DFT results

compound, symmetry, case, method, remark, result, experiment
trigonal Sn₂GeAl₅, "P3m1, no. 156", -, PET-MAD-S 1.6 (machine-learned potential), -, Voigt–Reuss–Hill shear modulus 13.40 GPa; polycrystalline Young's modulus (Hill) 37.23 GPa; elastic stiffness coefficient c11 72.52 GPa; elastic stiffness coefficient c12 46.92 GPa; elastic stiffness coefficient c13 40.99 GPa; elastic stiffness coefficient c33 101.9 GPa, -
monoclinic ordered HgS₀.₅Se₀.₅, "Cm, no. 8", -, PET-MAD-S 1.6 (machine-learned potential), -, Voigt–Reuss–Hill shear modulus 13.73 GPa; polycrystalline Young's modulus (Hill) 37.73 GPa, -
monoclinic GeTi₂O₆, "C2, no. 5", -, DFT-PBE, -, Voigt–Reuss–Hill shear modulus 14.44 GPa; polycrystalline Young's modulus (Hill) 32.50 GPa; Poisson's ratio from the Hill-averaged bulk and shear moduli 0.125; polycrystalline longitudinal sound velocity 3.486 km s⁻¹; polycrystalline transverse sound velocity 2.282 km s⁻¹, -
tetragonal chromium disilicide, "I4/mmm, no. 139", -, r²SCAN+rVV10, -, Voigt–Reuss–Hill shear modulus 193.2 GPa; polycrystalline Young's modulus (Hill) 448.5 GPa; ΔE relative to P6422 -20.24 meV per atom; Poisson's ratio from the Hill-averaged bulk and shear moduli 0.161; polycrystalline longitudinal sound velocity 9.611 km s⁻¹; polycrystalline transverse sound velocity 6.112 km s⁻¹, "CrSi2 (P6222): shear modulus = 147 GPa, Young's modulus = 347 GPa, Poisson's ratio = 0.16 (single crystal)"
orthorhombic AgNaSe, "Pnma, no. 62", -, PET-OMat-S (machine-learned potential), -, Voigt–Reuss–Hill shear modulus 16.53 GPa; polycrystalline Young's modulus (Hill) 43.58 GPa; Poisson's ratio from the Hill-averaged bulk and shear moduli 0.318; polycrystalline longitudinal sound velocity 3.423 km s⁻¹; polycrystalline transverse sound velocity 1.769 km s⁻¹; ΘD (elastic) 210.5 K, -
InBAs2, P-4m2, -, PET-OMAD-S (machine-learned potential), -, Voigt–Reuss–Hill shear modulus 37.72 GPa; polycrystalline Young's modulus (Hill) 97.76 GPa; elastic stiffness coefficient c11 116.7 GPa; elastic stiffness coefficient c12 54.11 GPa; elastic stiffness coefficient c13 59.42 GPa; elastic stiffness coefficient c33 143.5 GPa, -
rhombohedral CdMg₄S₄Te, "R3m, no. 160", -, MACE-MPA-0 (machine-learned potential), -, Voigt–Reuss–Hill shear modulus 14.92 GPa; polycrystalline Young's modulus (Hill) 40.49 GPa; elastic stiffness coefficient c11 68.05 GPa; elastic stiffness coefficient c12 38.24 GPa; elastic stiffness coefficient c13 32.99 GPa; elastic stiffness coefficient c33 79.68 GPa, -
monoclinic NaHfAl₄, "Pm, no. 6", -, PET-MAD-S 1.6 (machine-learned potential), -, Voigt–Reuss–Hill shear modulus 29.99 GPa; polycrystalline Young's modulus (Hill) 79.20 GPa, -
cubic calcium titanium oxide, "Pm3̄m, no. 221", lattice parameters set to SrTiO₃ values, DFT-PBE, -, Voigt–Reuss–Hill shear modulus 92.65 GPa; polycrystalline Young's modulus (Hill) 229.2 GPa; elastic stiffness coefficient c11 273.6 GPa; elastic stiffness coefficient c12 81.16 GPa; elastic stiffness coefficient c44 90.36 GPa, "unstrained CaTiO3 (perovskite, Pnma): shear modulus = 104 GPa"
rock-salt lanthanum monosulfide, -, -, PET-OMAD-S (machine-learned potential), -, Voigt–Reuss–Hill shear modulus 29.36 GPa; polycrystalline Young's modulus (Hill) 80.33 GPa; elastic stiffness coefficient c11 200.1 GPa; elastic stiffness coefficient c12 52.31 GPa; elastic stiffness coefficient c44 14.02 GPa; Poisson's ratio from the Hill-averaged bulk and shear moduli 0.368, -
hexagonal niobium phosphide, "P6₃/mmc, no. 194", -, PET-OMAD-S (machine-learned potential), -, Voigt–Reuss–Hill shear modulus 104.2 GPa; polycrystalline Young's modulus (Hill) 261.8 GPa; ΔE relative to I41md 61.80 meV per atom; Poisson's ratio from the Hill-averaged bulk and shear moduli 0.256; polycrystalline longitudinal sound velocity 6.933 km s⁻¹; polycrystalline transverse sound velocity 3.972 km s⁻¹, -
monoclinic ordered Ge₀.₁₂₅Si₀.₈₇₅, "Pm, no. 6", -, PET-OMat-S (machine-learned potential), -, Voigt–Reuss–Hill shear modulus 59.62 GPa; polycrystalline Young's modulus (Hill) 144.0 GPa, -
half-Heusler NbFeBi, "F4̄3m, no. 216", -, PET-OMat-S (machine-learned potential), -, Voigt–Reuss–Hill shear modulus 66.30 GPa; polycrystalline Young's modulus (Hill) 175.2 GPa; elastic stiffness coefficient c11 306.7 GPa; elastic stiffness coefficient c12 92.06 GPa; elastic stiffness coefficient c44 47.53 GPa; Poisson's ratio from the Hill-averaged bulk and shear moduli 0.322, -
hexagonal Cs₂Zn₃N₂S, "P6/mmm, no. 191", -, PET-OMat-S (machine-learned potential), -, Voigt–Reuss–Hill shear modulus 9.58 GPa; polycrystalline Young's modulus (Hill) 25.74 GPa; elastic stiffness coefficient c11 85.13 GPa; elastic stiffness coefficient c12 67.42 GPa; elastic stiffness coefficient c13 2.02 GPa; elastic stiffness coefficient c33 21.34 GPa, -
trigonal magnesium germanium nitride, "P3m1, no. 156", -, DFT-PBEsol, -, Voigt–Reuss–Hill shear modulus 71.72 GPa; polycrystalline Young's modulus (Hill) 183.6 GPa; elastic stiffness coefficient c11 251.1 GPa; elastic stiffness coefficient c12 98.17 GPa; elastic stiffness coefficient c13 68.22 GPa, -
rhombohedral TiSiC₂, "R3m, no. 160", -, PET-OMat-S (machine-learned potential), -, Voigt–Reuss–Hill shear modulus 68.49 GPa; polycrystalline Young's modulus (Hill) 181.4 GPa; elastic stiffness coefficient c11 316.2 GPa; elastic stiffness coefficient c12 100.8 GPa; elastic stiffness coefficient c13 92.32 GPa; elastic stiffness coefficient c33 347.2 GPa, -
tetragonal NaAgLu₂O₄, "I4̄m2, no. 119", -, MACE-MPA-0 (machine-learned potential), -, Voigt–Reuss–Hill shear modulus 52.78 GPa; polycrystalline Young's modulus (Hill) 137.5 GPa; elastic stiffness coefficient c11 218.2 GPa; elastic stiffness coefficient c12 116.0 GPa; elastic stiffness coefficient c13 75.38 GPa; elastic stiffness coefficient c33 130.2 GPa, -
trigonal Ge₅C₃, "P3m1, no. 156", -, PET-OMat-S (machine-learned potential), -, Voigt–Reuss–Hill shear modulus 53.96 GPa; polycrystalline Young's modulus (Hill) 138.7 GPa; elastic stiffness coefficient c11 202.8 GPa; elastic stiffness coefficient c12 33.13 GPa; elastic stiffness coefficient c13 84.29 GPa; elastic stiffness coefficient c33 160.4 GPa, -
cubic Sc₃GaGe, "Pm3̄m, no. 221", -, PET-OMAD-S (machine-learned potential), -, Voigt–Reuss–Hill shear modulus 39.66 GPa; polycrystalline Young's modulus (Hill) 98.74 GPa; elastic stiffness coefficient c11 180.7 GPa; elastic stiffness coefficient c12 6.37 GPa; elastic stiffness coefficient c44 21.93 GPa; Poisson's ratio from the Hill-averaged bulk and shear moduli 0.245, -
Sr2MnFeO6, P4/mmm, -, SevenNet-l3i5 (machine-learned potential), -, Voigt–Reuss–Hill shear modulus 63.49 GPa; polycrystalline Young's modulus (Hill) 159.7 GPa; elastic stiffness coefficient c11 173.1 GPa; elastic stiffness coefficient c12 64.93 GPa; elastic stiffness coefficient c13 84.17 GPa; elastic stiffness coefficient c33 176.5 GPa, -
hexagonal ordered AlSe₀.₅S₀.₅, "P6̄m2, no. 187", -, PET-OMat-S+D3(BJ) (machine-learned potential), -, Voigt–Reuss–Hill shear modulus 18.29 GPa; polycrystalline Young's modulus (Hill) 46.01 GPa; elastic stiffness coefficient c11 97.38 GPa; elastic stiffness coefficient c12 30.17 GPa; elastic stiffness coefficient c13 11.29 GPa; elastic stiffness coefficient c33 32.57 GPa, -
rhombohedral V₂MnCoSb₂, "R3m, no. 160", -, DFT-r2SCAN, -, Voigt–Reuss–Hill shear modulus 67.19 GPa; polycrystalline Young's modulus (Hill) 177.8 GPa; elastic stiffness coefficient c11 250.9 GPa; elastic stiffness coefficient c12 122.8 GPa; elastic stiffness coefficient c13 127.5 GPa, -
trigonal InAl₂AsSb₂, "P3m1, no. 156", -, DFT (LDA), doubtful, Voigt–Reuss–Hill shear modulus 26.07 GPa; polycrystalline Young's modulus (Hill) 67.69 GPa; elastic stiffness coefficient c11 92.23 GPa; elastic stiffness coefficient c12 42.55 GPa; elastic stiffness coefficient c13 31.61 GPa; elastic stiffness coefficient c33 107.1 GPa, -
trigonal MgCo₃O₄, "P3m1, no. 156", -, PET-OMat-S (machine-learned potential), -, Voigt–Reuss–Hill shear modulus 27.11 GPa; polycrystalline Young's modulus (Hill) 76.02 GPa; elastic stiffness coefficient c11 176.4 GPa; elastic stiffness coefficient c12 128.8 GPa; elastic stiffness coefficient c13 98.76 GPa; elastic stiffness coefficient c33 165.6 GPa, -
orthorhombic NbV₃Si₄, "Pmmm, no. 47", -, PET-OMat-S (machine-learned potential), -, Voigt–Reuss–Hill shear modulus 66.40 GPa; polycrystalline Young's modulus (Hill) 175.9 GPa; Poisson's ratio from the Hill-averaged bulk and shear moduli 0.325; polycrystalline longitudinal sound velocity 6.880 km s⁻¹; polycrystalline transverse sound velocity 3.506 km s⁻¹; ΘD (elastic) 488.1 K, -
monoclinic Ta₂PtNiSi₂, "P2₁/m, no. 11", -, MACE-MPA-0 (machine-learned potential), -, Voigt–Reuss–Hill shear modulus 105.4 GPa; polycrystalline Young's modulus (Hill) 278.1 GPa, -
SrCaNCl, R3m, -, PET-OMAD-S (machine-learned potential), -, Voigt–Reuss–Hill shear modulus 35.04 GPa; polycrystalline Young's modulus (Hill) 86.77 GPa; elastic stiffness coefficient c11 108.2 GPa; elastic stiffness coefficient c12 31.51 GPa; elastic stiffness coefficient c13 30.47 GPa; elastic stiffness coefficient c33 96.51 GPa, -
cubic zirconium monosilicide, "Fm3̄m, no. 225", -, SevenNet-l3i5 (machine-learned potential), -, Voigt–Reuss–Hill shear modulus 39.71 GPa; polycrystalline Young's modulus (Hill) 108.3 GPa; elastic stiffness coefficient c11 290.5 GPa; elastic stiffness coefficient c12 52.95 GPa; elastic stiffness coefficient c44 14.92 GPa, -
tetragonal ScPbSe₂I, "I4̄m2, no. 119", -, MACE-MPA-0 (machine-learned potential), -, Voigt–Reuss–Hill shear modulus 12.87 GPa; polycrystalline Young's modulus (Hill) 34.55 GPa; elastic stiffness coefficient c11 49.65 GPa; elastic stiffness coefficient c12 34.00 GPa; elastic stiffness coefficient c13 24.04 GPa; elastic stiffness coefficient c33 64.54 GPa, -
tetragonal In₃P₂As, "I4̄m2, no. 119", -, DFT-PBE, -, Voigt–Reuss–Hill shear modulus 28.60 GPa; polycrystalline Young's modulus (Hill) 73.05 GPa; elastic stiffness coefficient c11 98.95 GPa; elastic stiffness coefficient c12 23.38 GPa; elastic stiffness coefficient c13 41.86 GPa; elastic stiffness coefficient c33 79.47 GPa, -
cubic Fe₃AlH, "Pm3̄m, no. 221", -, PET-OMat-S (machine-learned potential), -, Voigt–Reuss–Hill shear modulus 76.20 GPa; polycrystalline Young's modulus (Hill) 195.9 GPa; elastic stiffness coefficient c11 219.5 GPa; elastic stiffness coefficient c12 118.3 GPa; elastic stiffness coefficient c44 100.2 GPa, -
tetragonal HfCoB₂, "I4̄m2, no. 119", -, SevenNet-l3i5 (machine-learned potential), doubtful: it relaxed to a cell whose proportions differ from the given one's by over 8%, Voigt–Reuss–Hill shear modulus 91.08 GPa; polycrystalline Young's modulus (Hill) 242.9 GPa; elastic stiffness coefficient c11 395.2 GPa; elastic stiffness coefficient c12 155.0 GPa; elastic stiffness coefficient c13 182.0 GPa; elastic stiffness coefficient c33 356.1 GPa, -